## Co3ZrB2 (space group No. 191)
DFT (PBE) results
volume per atom: 10.3 Å^3/atom
measured: volume 10.39 Å³/atom (diffraction)

## AgNaO (space group No. 62), under 8 GPa pressure
PET-OMAD-S (machine-learned potential) results
volume per atom: 12.7 Å^3/atom
measured: AgNaO (I-4m2) at ambient pressure: volume 17.37 Å³/atom (diffraction)